Formula	Symmetry	Case	experiment	Method	Remark	Calculated band gap [eV]
Ge2Se3Sn2Te	Pm	-	-	TASK	-	0.99
Na3As-type Na3Sb	-	-	band gap 1.1 eV (hexagonal, Na3As type, n-type)	HSE06@PBE	-	1.02
InN2Sc	R-3m	-	-	DFT-PBE	-	1.89
cubic perovskite O3PbSn	-	-	O3PbSn (Fd-3m): band gap 2.8 eV (powder, UV-vis diffuse reflectance)	DFT-PBEsol	-	1.37
GeSi8Sn	R3m	+0.75% biaxial strain in the (0001) plane	-	DFT-HSE06	doubtful: the step to a band edge, which was taken from another method's bands, may not hold here	0.66
GaAlN2	P3m1	-	-	DFT-r2SCAN	-	3.39
1T-HfSe2	P-3m1	+1.5% shear strain between [11-20] and [0001]	unstrained HfSe2 (P-3m1): band gap 1.31 eV (20 K, transmittance and thermoreflectance)	GW (G0W0 from PBE)	-	0.94
O6Sr2TiZr	Amm2	started as Amm2	-	DFT-PBEsol	-	2.67
HfO4Zr	Pmmn	-	-	HSE06@PBE	-	6.23
C4Ta3Ti	Pmmm	+3% uniaxial strain along [010], other dimensions held	-	DFT-PBE	-	0.00
GaInLa	P-6m2	-	-	DFT (LDA)	-	0.00
InTe	-	freestanding sheet	-	HSE06@PBE	-	2.31